Benchmark for C8H10Br2Cl4N6O2Pd (P-1)

Volume
- calculated, r2SCAN+rVV10: 13.15 Å³/atom
- experiment: 13.76 Å³/atom (295 K, diffraction)